Relaxed structures from a DFT study of interstitial Mn in GeSe2 (I-42d)

They can include metastable forms and reference structures, such as a clean host or a free molecule. Learned potentials proposed many of the starting structures, and made any amorphous part.

A periodic cell (Ge16MnSe32, charge +2, atomic moments summing to 4.5 μB), relaxed in r2SCAN+rVV10 with forces of up to 0.15 eV/Å left:
49
Lattice="-11.5864 0 0 0 -11.5864 0 -5.7932 -5.7932 9.6418" pbc="T T T"
Ge -5.755 -5.824 0.006
Ge -5.788 -0.062 0.028
Ge -11.564 -0.027 0.03
Se -7.187 -7.427 1.143
Se -10.164 -4.317 1.139
Se -7.231 -1.553 1.189
Se -1.418 -1.507 1.213
Se -10.119 -10.165 1.251
Se -4.361 -10.224 1.278
Se -1.445 -7.253 1.292
Se -4.325 -4.471 1.301
Ge -11.631 -8.787 2.418
Ge -5.734 -2.918 2.396
Ge -5.76 -8.811 2.539
Mn -8.659 -5.881 2.527
Ge -11.596 -2.883 2.508
Se -10.068 -13.057 3.625
Se -4.322 -13.089 3.649
Se -13.022 -10.214 3.676
Se -7.273 -10.212 3.688
Se -4.326 -7.328 3.681
Se -12.999 -4.386 3.658
Se -10.241 -7.368 3.84
Se -7.11 -4.334 3.836
Ge -8.735 -14.487 4.941
Ge -14.465 -8.772 4.895
Ge -14.47 -2.952 4.862
Ge -8.635 -8.783 4.972
Se -7.226 -7.211 6.043
Se -13.024 -13.097 6.064
Se -7.238 -13.083 6.104
Se -10.124 -10.186 6.141
Se -4.335 -10.202 6.098
Se -13.024 -7.322 6.083
Se -10.151 -4.397 6.068
Se -4.31 -4.404 6.061
Ge -14.476 -11.666 7.261
Ge -8.676 -11.645 7.317
Ge -14.461 -5.855 7.263
Ge -8.682 -5.801 7.309
Se -13.007 -16.001 8.46
Se -7.21 -15.95 8.483
Se -15.894 -13.127 8.496
Se -10.113 -13.106 8.508
Se -13.047 -10.216 8.494
Se -7.225 -10.19 8.501
Se -15.926 -7.267 8.469
Se -10.088 -7.278 8.5
Ge -5.804 -11.699 9.633

A periodic cell (Ge32MnSe64, charge +2, atomic moments summing to 4.5 μB), relaxed in r2SCAN+rVV10:
97
Lattice="0 -11.5864 -9.6418 -11.5864 0 -9.6418 11.5864 0 -9.6418" pbc="T T T"
Se -1.45 -10.136 -25.296
Ge 2.937 -8.734 -24.01
Se -4.357 -10.156 -22.905
Se 1.447 -10.145 -22.86
Se -1.477 -7.275 -22.878
Ge 2.886 -5.785 -21.657
Se -7.218 -10.156 -20.495
Se 4.317 -10.152 -20.463
Se -1.476 -10.141 -20.471
Se -4.351 -7.237 -20.515
Se 1.426 -7.231 -20.495
Se -1.46 -4.352 -20.482
Ge -0.012 -11.568 -19.277
Ge 5.804 -11.578 -19.3
Ge -0.01 -5.785 -19.27
Ge 5.789 -5.792 -19.274
Se -7.184 -7.355 -18.213
Se -10.151 -10.117 -18.102
Se -4.352 -10.128 -18.081
Se 1.434 -10.145 -18.063
Se 7.225 -10.14 -18.078
Se -1.447 -7.244 -18.079
Se 4.341 -7.238 -18.083
Se 1.439 -4.34 -18.08
Se -1.441 -1.439 -18.071
Se -4.339 -4.399 -18.047
Ge -0.003 -8.682 -16.868
Ge 5.781 -8.687 -16.882
Ge 11.523 -8.731 -16.931
Mn -8.694 -5.796 -16.856
Ge -0.001 -2.896 -16.875
Ge 5.785 -2.905 -16.862
Ge -5.757 -8.748 -16.796
Se -7.299 -10.152 -15.683
Se -1.457 -10.122 -15.669
Se 4.342 -10.127 -15.67
Se 7.241 -7.251 -15.683
Se 1.442 -7.243 -15.666
Se -1.465 -4.336 -15.687
Se 4.337 -4.345 -15.663
Se -4.359 -1.451 -15.658
Se 1.434 -1.461 -15.652
Se -4.37 -7.251 -15.626
Se -10.258 -7.307 -15.507
Se -7.135 -4.274 -15.513
Ge 2.889 -8.69 -14.473
Ge 8.659 -8.696 -14.461
Ge -2.881 -2.892 -14.465
Ge 2.89 -2.903 -14.463
Ge -2.89 -8.702 -14.439
Ge 8.675 -2.883 -14.442
Ge -8.743 -2.848 -14.376
Se 1.451 -10.131 -13.255
Se 4.339 -7.255 -13.255
Se -7.241 -7.197 -13.268
Se -1.459 -7.218 -13.279
Se -10.159 -4.369 -13.264
Se 7.244 -4.364 -13.277
Se 4.33 -1.457 -13.254
Se -1.458 -1.427 -13.267
Se -4.342 -10.131 -13.238
Se -4.33 -4.311 -13.236
Se 1.442 -4.34 -13.246
Se -7.253 -1.436 -13.228
Ge -2.915 -5.802 -12.063
Ge 2.892 -5.8 -12.086
Ge 8.697 -5.785 -12.062
Ge 2.88 -11.566 -12.034
Ge -2.908 0 -12.047
Ge 2.901 -0.023 -12.034
Se -1.446 -10.143 -10.856
Se -1.455 -4.352 -10.87
Se 1.409 -1.433 -10.86
Se 7.234 -1.441 -10.861
Se 1.479 -7.256 -10.833
Se -4.354 -7.229 -10.847
Se -7.238 -4.344 -10.849
Se 4.299 -4.34 -10.831
Se -10.122 -1.435 -10.82
Se -4.339 -1.447 -10.829
Ge -0.045 -5.845 -9.718
Ge 5.825 -5.749 -9.716
Ge 11.571 -0.005 -9.653
Ge -5.796 -0.019 -9.627
Se 1.379 -4.239 -8.575
Se 4.348 -1.466 -8.47
Se -1.469 -7.19 -8.402
Se -4.359 -4.336 -8.44
Se -1.455 -1.457 -8.443
Se -7.242 -1.438 -8.408
Ge 5.843 -2.854 -7.298
Ge -0.049 -2.842 -7.163
Se 1.491 -1.434 -6.052
Se -1.439 -4.336 -5.993
Se -4.35 -1.463 -6.022
Se -1.457 -1.452 -3.604
Ge -2.897 0 -2.409

A periodic cell (Ge16MnSe32, charge +1, atomic moments summing to 3.8 μB), relaxed in r2SCAN+rVV10:
49
Lattice="-11.5864 0 0 0 -11.5864 0 -5.7932 -5.7932 9.6418" pbc="T T T"
Ge -0.052 -11.627 0.079
Ge -11.536 -5.747 0.084
Se -10.15 -10.159 1.183
Se -4.325 -10.13 1.189
Se -7.256 -7.23 1.195
Se -1.438 -7.233 1.178
Se -4.377 -4.362 1.173
Se -7.209 -1.423 1.175
Se -10.111 -4.341 1.33
Se -1.475 -1.447 1.323
Ge -11.585 -8.689 2.376
Ge -5.798 -8.691 2.355
Ge -5.794 -2.895 2.379
Ge -11.588 -2.891 2.505
Se -4.333 -13.065 3.589
Se -7.221 -10.158 3.584
Se -13.034 -10.128 3.571
Se -10.133 -7.256 3.584
Se -4.382 -7.224 3.583
Se -7.252 -4.322 3.568
Se -10.145 -13.016 3.681
Se -13.027 -4.362 3.676
Ge -8.712 -8.741 4.748
Ge -2.87 -8.631 4.726
Ge -8.653 -14.459 4.826
Ge -2.93 -2.923 4.834
Se -4.31 -10.248 5.818
Se -7.258 -7.113 5.81
Se -13.079 -13.034 6.019
Se -10.114 -10.116 6.047
Se -13.057 -7.277 6.025
Se -10.096 -4.337 6.024
Se -7.213 -13.041 6.051
Se -4.373 -4.336 6.065
Mn -5.791 -8.68 7.162
Ge -14.476 -11.602 7.265
Ge -8.679 -11.594 7.258
Ge -14.474 -5.782 7.255
Ge -8.703 -5.78 7.26
Se -7.197 -15.971 8.433
Se -12.975 -15.9 8.4
Se -15.987 -12.998 8.431
Se -10.214 -13.036 8.375
Se -13.059 -10.111 8.421
Se -10.124 -7.264 8.426
Se -7.276 -10.037 8.623
Se -15.887 -7.325 8.618
Ge -11.62 -11.588 9.61
Ge -11.557 -5.775 9.613

A periodic cell (Ge16MnSe32, charge +2, net moment 5 μB), relaxed in HSE06:
49
Lattice="-11.5864 0 0 0 -11.5864 0 -5.7932 -5.7932 9.6418" pbc="T T T"
Ge -5.827 -11.558 0.044
Ge -11.544 -5.817 0.055
Se -4.338 -10.159 1.2
Se -10.178 -10.134 1.204
Se -7.203 -7.253 1.191
Se -1.448 -7.22 1.204
Se -10.16 -4.287 1.189
Se -7.208 -1.505 1.179
Se -4.391 -4.475 1.379
Se -1.4 -1.332 1.375
Ge -11.599 -8.671 2.411
Ge -5.781 -8.71 2.402
Ge -11.572 -2.937 2.498
Ge -5.798 -2.852 2.493
Se -10.131 -13.041 3.619
Se -4.298 -13.034 3.63
Se -13.017 -10.096 3.633
Se -7.251 -10.136 3.579
Se -4.357 -7.282 3.62
Se -10.128 -7.243 3.583
Se -13.065 -4.343 3.641
Se -7.237 -4.324 3.623
Ge -8.685 -8.687 4.762
Ge -2.903 -8.692 4.827
Ge -8.69 -2.893 4.809
Ge -14.481 -14.483 4.883
Se -7.249 -13.048 6.005
Se -4.311 -10.165 6.016
Se -10.133 -10.097 6.01
Se -7.232 -7.28 6.007
Se -13.081 -7.237 6.033
Se -10.128 -4.348 5.987
Se -13.031 -13.051 6.065
Se -4.347 -4.336 6.055
Ge -8.726 -11.607 7.132
Ge -8.645 -5.771 7.124
Ge -14.462 -11.579 7.236
Ge -14.506 -5.798 7.238
Se -10.261 -7.172 8.247
Se -7.11 -10.203 8.254
Se -13.038 -15.96 8.436
Se -7.298 -15.951 8.443
Se -13.007 -10.138 8.433
Se -15.911 -13.002 8.456
Se -10.073 -13.007 8.453
Se -15.952 -7.234 8.45
Ge -5.781 -17.335 9.594
Ge -11.604 -11.624 9.589
Mn -8.691 -8.696 9.62

A periodic cell (Ge16MnSe32, charge +1, net moment 4 μB), relaxed in HSE06 with forces of up to 0.14 eV/Å left:
49
Lattice="-11.5864 0 0 0 -11.5864 0 -5.7932 -5.7932 9.6418" pbc="T T T"
Ge -5.839 -11.561 0.026
Ge -5.809 -5.854 0.006
Ge -11.543 -5.817 0.044
Ge -11.543 -11.528 0.104
Se -10.044 -9.91 1.113
Se -4.375 -10.18 1.229
Se -7.25 -7.313 1.181
Se -1.416 -7.195 1.245
Se -10.2 -4.271 1.188
Se -7.194 -1.515 1.178
Se -4.329 -4.428 1.353
Se -1.609 -1.495 1.378
Ge -5.822 -8.729 2.424
Ge -11.513 -8.637 2.405
Ge -11.684 -2.962 2.473
Ge -5.765 -2.852 2.481
Se -10.178 -13.052 3.521
Se -12.981 -10.097 3.544
Se -4.353 -7.293 3.575
Se -7.241 -4.331 3.562
Se -4.363 -13.035 3.732
Se -7.244 -10.132 3.677
Se -10.139 -7.215 3.698
Se -13.038 -4.375 3.769
Ge -8.718 -2.892 4.72
Ge -8.689 -8.674 4.837
Ge -2.862 -8.697 4.758
Ge -14.494 -14.491 4.911
Se -7.288 -13.043 5.922
Se -4.27 -10.137 5.985
Se -13.059 -7.231 5.954
Se -10.092 -4.349 5.958
Se -13.032 -13.039 6.062
Se -10.142 -10.103 6.067
Se -7.233 -7.287 6.091
Se -4.343 -4.338 6.096
Ge -8.753 -11.667 7.136
Ge -14.447 -11.557 7.226
Ge -14.507 -5.847 7.225
Ge -8.594 -5.698 7.176
Se -7.106 -10.261 8.197
Se -10.263 -7.123 8.208
Se -13.033 -15.978 8.386
Se -15.907 -12.98 8.421
Se -7.248 -15.899 8.469
Se -10.081 -13.048 8.485
Se -13.01 -10.158 8.478
Se -15.919 -7.216 8.48
Mn -8.708 -8.726 9.477

A periodic cell (Ge16MnSe32, net moment 5 μB), relaxed in HSE06:
49
Lattice="-11.5864 0 0 0 -11.5864 0 -5.7932 -5.7932 9.6418" pbc="T T T"
Ge -11.584 -11.474 0.073
Ge -5.878 -5.866 0.12
Se -10.229 -4.278 1.032
Se -7.164 -1.407 1.035
Se -4.432 -10.124 1.216
Se -1.44 -7.195 1.196
Se -4.41 -4.373 1.218
Se -1.452 -1.389 1.191
Se -10.115 -10.077 1.284
Se -7.33 -7.245 1.373
Ge -11.637 -2.895 2.345
Ge -5.785 -2.812 2.339
Ge -11.536 -8.579 2.44
Ge -5.916 -8.764 2.52
Se -10.16 -13.053 3.48
Se -13.051 -10.04 3.521
Se -7.281 -4.215 3.48
Se -4.332 -13.016 3.58
Se -4.389 -7.27 3.581
Se -13.036 -4.304 3.616
Se -10.176 -7.231 3.767
Se -7.273 -10.007 3.981
Ge -2.903 -14.452 4.815
Ge -8.727 -14.434 4.75
Ge -2.859 -8.609 4.758
Ge -9.081 -8.655 5.409
Se -10.587 -10.568 5.835
Se -6.867 -6.546 5.814
Se -4.207 -10.245 5.862
Se -4.377 -4.338 5.941
Se -13.024 -12.974 5.975
Se -10.055 -4.3 6.03
Se -7.402 -12.997 6.069
Se -13.075 -7.217 6.055
Mn -6.48 -8.97 6.295
Ge -9.036 -11.678 7.169
Ge -14.525 -5.732 7.201
Ge -8.475 -5.624 7.215
Ge -14.448 -11.639 7.288
Se -10.007 -7.153 8.239
Se -12.989 -15.917 8.32
Se -16.071 -13.016 8.297
Se -7.498 -10.177 8.377
Se -15.899 -7.122 8.539
Se -10.194 -13.114 8.634
Se -13.125 -10.201 8.584
Se -7.304 -15.784 8.693
Ge -11.509 -5.765 9.498
Ge -5.863 -11.562 9.552

A periodic cell (Ge16MnSe32, charge -1, net moment 4 μB), relaxed in HSE06:
49
Lattice="-11.5864 0 0 0 -11.5864 0 -5.7932 -5.7932 9.6418" pbc="T T T"
Ge -5.925 -5.709 0.065
Se -4.205 -10.573 0.957
Se -10.137 -4.291 1.058
Se -1.371 -1.285 1.072
Se -7.332 -7.192 1.156
Se -1.382 -7.161 1.27
Se -4.411 -4.389 1.297
Se -7.272 -1.474 1.329
Se -10.041 -10.14 1.442
Ge -5.724 -8.689 2.251
Ge -11.554 -2.807 2.255
Ge -11.533 -8.63 2.457
Ge -5.845 -2.936 2.493
Se -13.024 -4.231 3.43
Se -7.224 -10.101 3.516
Se -10.068 -13.087 3.559
Se -4.374 -13.048 3.619
Se -13.091 -10.026 3.564
Se -4.423 -7.159 3.637
Se -10.125 -7.211 3.701
Se -7.233 -4.381 3.745
Ge -14.392 -14.413 4.742
Ge -8.61 -8.688 4.778
Ge -2.974 -8.6 4.762
Ge -8.768 -2.981 4.879
Se -10.1 -10.188 5.873
Se -13.066 -7.222 5.935
Se -4.205 -4.292 5.923
Se -7.298 -13.071 6.006
Se -13.009 -12.972 5.989
Se -4.334 -10.098 5.991
Se -7.274 -7.314 6.095
Se -10.081 -4.369 6.239
Ge -8.671 -11.536 7.146
Ge -14.486 -11.546 7.194
Ge -14.432 -5.759 7.177
Ge -8.711 -6.229 7.711
Se -10.589 -7.755 8.106
Se -6.6 -15.517 8.212
Se -15.981 -13.018 8.312
Se -10.256 -12.862 8.329
Se -12.997 -10.083 8.325
Se -7.259 -10.144 8.413
Se -15.898 -7.088 8.448
Se -12.941 -16.082 8.488
Mn -9.062 -15.245 8.55
Ge -11.578 -6.168 9.497
Ge -17.268 -17.121 9.623
Ge -5.786 -11.585 9.579

A periodic cell (Ge16MnSe32, charge -2, net moment 5 μB), relaxed in HSE06 with forces of up to 0.10 eV/Å left:
49
Lattice="-11.5864 0 0 0 -11.5864 0 -5.7932 -5.7932 9.6418" pbc="T T T"
Ge -5.806 -11.526 0.001
Ge -11.198 -5.703 0.106
Mn -2.01 -3.285 1.032
Se -10.283 -10.147 1.13
Se -1.276 -7.149 1.071
Se -4.444 -4.517 1.051
Se -7.224 -1.505 1.083
Se -4.417 -10.182 1.359
Se -7.341 -7.213 1.443
Se -1.888 -0.822 1.366
Se -9.667 -4.828 1.652
Ge -11.07 -2.895 1.955
Ge -5.798 -2.964 2.281
Ge -11.596 -8.651 2.397
Ge -5.878 -8.722 2.503
Se -13.02 -4.305 3.364
Se -4.328 -13.161 3.476
Se -10.015 -13.04 3.574
Se -13.091 -10.007 3.619
Se -4.414 -7.247 3.648
Se -7.248 -10.189 3.728
Se -10.11 -7.397 3.738
Se -7.141 -4.27 3.671
Ge -2.86 -3.013 4.682
Ge -8.579 -14.335 4.87
Ge -2.92 -8.609 4.859
Ge -8.787 -8.892 4.999
Se -13.041 -13.061 5.785
Se -10.077 -4.344 5.813
Se -4.307 -10.217 5.884
Se -7.329 -7.323 6.043
Se -4.307 -4.31 6.054
Se -10.138 -10.309 6.213
Se -13.152 -7.226 6.198
Se -7.294 -13.001 6.252
Ge -14.459 -11.679 7.073
Ge -8.711 -5.739 7.126
Ge -14.578 -5.756 7.399
Ge -8.736 -11.687 7.819
Se -7.197 -15.862 8.165
Se -10.598 -13.403 8.268
Se -15.894 -13.047 8.319
Se -10.225 -7.118 8.313
Se -13.062 -10.312 8.376
Se -13.033 -15.864 8.454
Se -16.106 -7.232 8.511
Se -6.566 -9.807 8.606
Ge -11.742 -11.894 9.541
Ge -6.052 -17.328 9.623

A periodic cell (Ge16MnSe32, charge -3, net moment 4 μB), relaxed in HSE06:
49
Lattice="-11.5864 0 0 0 -11.5864 0 -5.7932 -5.7932 9.6418" pbc="T T T"
Ge -11.498 -5.825 0.039
Ge -6.047 -5.62 0.137
Se -1.483 -1.436 0.406
Se -4.034 -10.679 0.914
Se -1.34 -7.226 1.303
Se -10.077 -4.425 1.255
Se -4.444 -4.295 1.28
Se -7.222 -1.405 1.339
Se -10.143 -10.287 1.441
Se -7.592 -6.721 1.412
Ge -5.968 -8.645 1.864
Ge -11.541 -2.713 2.179
Ge -11.539 -8.712 2.495
Ge -5.813 -2.854 2.54
Se -9.973 -13.021 3.526
Se -7.266 -10.083 3.453
Se -4.518 -7.286 3.452
Se -12.946 -4.223 3.471
Se -4.284 -13.004 3.64
Se -13.113 -10.086 3.6
Se -10.128 -7.33 3.779
Se -7.144 -4.236 3.897
Ge -3.091 -8.621 4.661
Ge -14.329 -2.847 4.728
Ge -8.76 -14.422 4.929
Ge -8.568 -8.78 4.851
Se -13.109 -7.292 5.837
Se -4.145 -4.293 5.928
Se -12.999 -12.969 6.023
Se -10.089 -10.223 6.013
Se -4.381 -10.137 5.962
Se -7.269 -7.328 6.123
Se -10.113 -4.255 6.123
Se -7.308 -12.977 6.152
Ge -14.344 -5.755 7.137
Ge -14.484 -11.514 7.182
Ge -8.741 -11.591 7.36
Ge -8.567 -6.425 7.979
Se -6.606 -15.466 8.125
Se -10.613 -7.703 8.057
Se -12.967 -10.023 8.228
Se -15.955 -13.004 8.296
Mn -9.097 -15.46 8.368
Se -15.819 -7.056 8.402
Se -12.883 -16.047 8.464
Se -10.263 -12.938 8.63
Se -7.274 -10.204 8.588
Ge -5.737 -17.122 9.465
Ge -11.5 -6.11 9.521

A periodic cell (Ge16MnSe32, charge +2, net moment 5 μB), relaxed in DD-RSH-CAM:
49
Lattice="-11.5864 0 0 0 -11.5864 0 -5.7932 -5.7932 9.6418" pbc="T T T"
Ge -5.838 -11.548 0.044
Ge -11.531 -5.828 0.055
Se -4.35 -10.162 1.21
Se -10.165 -10.111 1.197
Se -7.216 -7.273 1.188
Se -1.439 -7.219 1.207
Se -10.163 -4.283 1.186
Se -7.21 -1.508 1.168
Se -4.42 -4.497 1.387
Se -1.376 -1.31 1.378
Ge -11.593 -8.669 2.415
Ge -5.787 -8.709 2.409
Ge -11.564 -2.925 2.495
Ge -5.81 -2.858 2.488
Se -10.121 -13.044 3.623
Se -4.304 -13.045 3.618
Se -13.014 -10.092 3.63
Se -7.247 -10.137 3.592
Se -4.357 -7.286 3.619
Se -10.127 -7.247 3.596
Se -13.058 -4.335 3.626
Se -7.243 -4.325 3.622
Ge -8.683 -8.689 4.768
Ge -2.901 -8.693 4.821
Ge -8.688 -2.895 4.811
Ge -14.478 -14.482 4.87
Se -7.252 -13.054 6.006
Se -13.032 -13.047 6.048
Se -4.299 -10.163 6.017
Se -10.12 -10.103 6.021
Se -7.252 -7.275 6.027
Se -13.095 -7.233 6.029
Se -10.13 -4.339 5.985
Se -4.344 -4.339 6.03
Ge -8.715 -11.614 7.14
Ge -8.657 -5.757 7.134
Ge -14.457 -11.585 7.23
Ge -14.51 -5.79 7.232
Se -7.084 -10.224 8.247
Se -10.284 -7.153 8.239
Se -13.06 -15.957 8.447
Se -13.005 -10.15 8.432
Se -15.953 -7.223 8.446
Se -7.297 -15.951 8.452
Se -15.893 -13.005 8.46
Se -10.069 -13.007 8.458
Ge -5.766 -17.32 9.598
Ge -11.617 -11.642 9.592
Mn -8.693 -8.698 9.621

A periodic cell (Ge16MnSe32, charge +1, net moment 4 μB), relaxed in DD-RSH-CAM:
49
Lattice="-11.5864 0 0 0 -11.5864 0 -5.7932 -5.7932 9.6418" pbc="T T T"
Ge -5.859 -11.561 0.033
Ge -11.51 -5.827 0.034
Ge -11.515 -11.488 0.126
Se -9.998 -9.848 1.106
Se -4.388 -10.182 1.233
Se -7.25 -7.301 1.19
Se -1.389 -7.186 1.245
Se -10.201 -4.264 1.183
Se -7.219 -1.524 1.167
Se -4.392 -4.476 1.363
Se -1.604 -1.49 1.397
Ge -5.814 -8.719 2.431
Ge -11.482 -8.622 2.408
Ge -11.694 -2.964 2.471
Ge -5.807 -2.868 2.485
Se -10.193 -13.061 3.536
Se -12.958 -10.091 3.53
Se -4.334 -7.298 3.582
Se -7.269 -4.345 3.574
Se -4.378 -13.059 3.709
Se -7.238 -10.123 3.679
Se -10.138 -7.199 3.73
Se -13.036 -4.399 3.759
Ge -8.736 -2.898 4.73
Ge -14.425 -8.702 4.754
Ge -8.679 -8.662 4.845
Ge -14.494 -14.507 4.884
Se -7.298 -13.051 5.921
Se -13.047 -13.038 6.033
Se -4.261 -10.133 5.971
Se -13.056 -7.233 5.966
Se -10.112 -4.344 5.975
Se -10.129 -10.098 6.08
Se -7.236 -7.287 6.125
Se -4.341 -4.338 6.085
Ge -8.742 -11.671 7.136
Ge -14.454 -11.563 7.211
Ge -14.507 -5.841 7.226
Ge -8.595 -5.677 7.187
Se -7.077 -10.283 8.185
Se -10.281 -7.097 8.203
Se -13.039 -15.97 8.397
Se -15.893 -13.002 8.405
Se -7.245 -15.881 8.467
Se -10.074 -13.055 8.489
Se -13.001 -10.166 8.458
Se -15.925 -7.198 8.475
Mn -8.723 -8.749 9.47
Ge -11.614 -11.668 9.624

A periodic cell (Ge16MnSe32, net moment 5 μB), relaxed in DD-RSH-CAM:
49
Lattice="-11.5864 0 0 0 -11.5864 0 -5.7932 -5.7932 9.6418" pbc="T T T"
Ge -11.59 -11.476 0.054
Ge -5.873 -5.874 0.137
Se -10.238 -4.289 1.025
Se -7.149 -1.402 1.038
Se -4.454 -10.121 1.224
Se -1.436 -7.199 1.194
Se -4.411 -4.372 1.223
Se -1.438 -1.394 1.183
Se -10.126 -10.082 1.266
Se -7.331 -7.247 1.385
Ge -11.634 -2.901 2.34
Ge -5.783 -2.812 2.341
Ge -11.534 -8.581 2.428
Ge -5.928 -8.766 2.537
Se -10.159 -13.051 3.457
Se -13.041 -10.048 3.508
Se -7.293 -4.201 3.47
Se -4.332 -13.016 3.579
Se -4.389 -7.286 3.609
Se -13.034 -4.305 3.606
Se -10.173 -7.246 3.751
Se -7.273 -9.995 4.007
Ge -8.736 -14.424 4.74
Ge -2.898 -14.455 4.806
Ge -14.427 -8.626 4.754
Ge -9.083 -8.647 5.414
Se -10.575 -10.57 5.834
Se -6.904 -6.503 5.814
Se -4.18 -10.267 5.857
Se -4.364 -4.344 5.931
Se -13.031 -12.987 5.98
Se -10.07 -4.273 6.027
Se -7.4 -13.005 6.062
Se -13.084 -7.226 6.06
Mn -6.4 -8.916 6.353
Ge -9.031 -11.687 7.162
Ge -14.524 -5.734 7.2
Ge -8.498 -5.596 7.216
Ge -14.437 -11.651 7.3
Se -10.008 -7.142 8.242
Se -13.005 -15.907 8.328
Se -16.072 -13.019 8.297
Se -7.504 -10.191 8.386
Se -15.916 -7.135 8.513
Se -10.204 -13.109 8.628
Se -13.116 -10.22 8.592
Se -7.314 -15.778 8.703
Ge -11.514 -5.758 9.492
Ge -5.868 -11.568 9.552

A periodic cell (Ge16MnSe32, charge -1, net moment 4 μB), relaxed in DD-RSH-CAM:
49
Lattice="-11.5864 0 0 0 -11.5864 0 -5.7932 -5.7932 9.6418" pbc="T T T"
Ge -5.942 -5.679 0.066
Se -4.215 -10.621 0.995
Se -7.353 -7.157 1.15
Se -10.149 -4.3 1.058
Se -1.347 -1.288 1.08
Se -1.374 -7.163 1.264
Se -4.423 -4.38 1.302
Se -7.273 -1.504 1.315
Se -10.045 -10.149 1.459
Ge -5.72 -8.654 2.209
Ge -11.545 -2.809 2.266
Ge -11.532 -8.634 2.457
Ge -5.852 -2.939 2.508
Se -13.02 -4.224 3.434
Se -7.189 -10.081 3.477
Se -13.108 -10.022 3.546
Se -10.063 -13.098 3.579
Se -4.385 -13.054 3.637
Se -4.429 -7.158 3.633
Se -10.117 -7.22 3.694
Se -7.227 -4.384 3.769
Ge -14.391 -14.412 4.741
Ge -8.587 -8.693 4.754
Ge -2.983 -8.597 4.751
Ge -8.772 -2.996 4.895
Se -10.086 -10.188 5.84
Se -13.077 -7.221 5.919
Se -4.189 -4.291 5.928
Se -7.317 -13.08 6.038
Se -13.023 -12.965 5.989
Se -4.335 -10.101 5.979
Se -7.281 -7.32 6.085
Se -10.076 -4.375 6.259
Ge -8.683 -11.523 7.147
Ge -14.495 -11.539 7.194
Ge -14.426 -5.762 7.179
Ge -8.696 -6.248 7.722
Se -10.589 -7.75 8.086
Se -6.575 -15.539 8.217
Se -15.986 -13.018 8.302
Se -10.298 -12.834 8.309
Se -13.005 -10.072 8.308
Se -7.271 -10.144 8.42
Se -15.882 -7.1 8.449
Se -12.931 -16.095 8.492
Mn -9.046 -15.181 8.607
Ge -11.576 -6.185 9.501
Ge -17.249 -17.133 9.622
Ge -5.787 -11.588 9.568

A periodic cell (Ge16MnSe32, charge -2, net moment 5 μB), relaxed in DD-RSH-CAM:
49
Lattice="-11.5864 0 0 0 -11.5864 0 -5.7932 -5.7932 9.6418" pbc="T T T"
Ge -5.807 -11.533 0.006
Ge -11.186 -5.707 0.102
Mn -2.084 -3.283 0.976
Se -10.261 -10.127 1.127
Se -1.262 -7.148 1.075
Se -4.485 -4.556 1.091
Se -7.221 -1.519 1.081
Se -1.871 -12.384 1.354
Se -4.43 -10.184 1.366
Se -7.34 -7.227 1.438
Se -9.674 -4.829 1.662
Ge -11.058 -2.873 1.944
Ge -5.815 -2.971 2.303
Ge -11.586 -8.646 2.401
Ge -5.887 -8.73 2.515
Se -13.006 -4.298 3.344
Se -4.319 -13.169 3.459
Se -10.003 -13.043 3.587
Se -13.086 -9.989 3.623
Se -4.416 -7.248 3.643
Se -7.254 -10.204 3.732
Se -7.141 -4.269 3.709
Se -10.114 -7.391 3.755
Ge -2.844 -3.016 4.663
Ge -8.58 -14.328 4.894
Ge -2.924 -8.605 4.859
Ge -8.791 -8.899 4.995
Se -13.042 -13.053 5.765
Se -10.069 -4.349 5.83
Se -4.299 -10.228 5.873
Se -4.301 -4.3 6.034
Se -7.345 -7.334 6.057
Se -10.13 -10.313 6.215
Se -13.146 -7.227 6.191
Se -7.301 -12.988 6.273
Ge -14.456 -11.685 7.067
Ge -8.709 -5.741 7.145
Ge -14.578 -5.751 7.374
Ge -8.745 -11.686 7.837
Se -7.186 -15.856 8.151
Se -10.604 -13.401 8.272
Se -15.877 -13.055 8.323
Se -10.226 -7.129 8.322
Se -13.072 -10.295 8.361
Se -13.036 -15.879 8.457
Se -16.095 -7.207 8.513
Se -6.539 -9.825 8.579
Ge -11.773 -11.896 9.523
Ge -6.038 -17.303 9.626

A periodic cell (Ge16MnSe32, charge -3, net moment 4 μB), relaxed in DD-RSH-CAM:
49
Lattice="-11.5864 0 0 0 -11.5864 0 -5.7932 -5.7932 9.6418" pbc="T T T"
Ge -11.534 -5.818 0.008
Ge -6.072 -5.566 0.148
Se -1.459 -1.426 0.444
Se -4.066 -10.759 1.005
Se -10.118 -4.394 1.198
Se -1.346 -7.218 1.302
Se -4.452 -4.294 1.308
Se -7.239 -1.47 1.34
Se -10.126 -10.287 1.44
Se -7.594 -6.683 1.42
Ge -5.944 -8.618 1.802
Ge -11.552 -2.701 2.172
Ge -11.529 -8.709 2.476
Ge -5.825 -2.871 2.581
Se -7.214 -10.077 3.395
Se -4.486 -7.284 3.411
Se -12.974 -4.196 3.436
Se -9.966 -13.054 3.526
Se -13.098 -10.08 3.585
Se -4.329 -13.014 3.709
Se -10.112 -7.323 3.749
Se -7.148 -4.256 3.938
Ge -3.078 -8.618 4.641
Ge -14.333 -14.422 4.749
Ge -8.542 -8.787 4.792
Ge -8.766 -14.444 4.96
Se -13.102 -7.288 5.825
Se -10.075 -10.22 5.942
Se -4.37 -10.122 5.949
Se -4.123 -4.301 5.95
Se -13.002 -12.963 6.034
Se -7.246 -7.384 6.118
Se -7.323 -12.977 6.175
Se -10.114 -4.257 6.177
Ge -14.487 -11.498 7.187
Ge -14.32 -5.765 7.15
Ge -8.762 -11.567 7.338
Ge -8.568 -6.434 7.938
Se -6.586 -15.483 8.123
Se -10.603 -7.753 8.064
Se -12.963 -9.995 8.204
Se -15.973 -12.992 8.281
Se -15.811 -7.072 8.394
Se -12.852 -16.089 8.498
Mn -9.108 -15.359 8.488
Se -10.324 -12.876 8.597
Se -7.304 -10.188 8.575
Ge -5.714 -17.13 9.467
Ge -11.491 -6.18 9.545
